First-principles data

Formula  Case  Theory  Remark  Result  experiment
anti-CdCl2-type Cs2O  -  PBEsol+D3(BJ)  doubtful: it includes the strain energy of another functional's geometry  formation energy -1.18 eV atom⁻¹  formation enthalpy = -82.7 kcal/mol, or -1.2 eV/atom (298 K)
dhcp Co  (0001) face, film thickness 18.2 Å  rVV10  -  workfunction 5.20 eV  Co (hcp, P63/mmc): work function = 5.1 eV ((0001) face, 300 K, photoemission)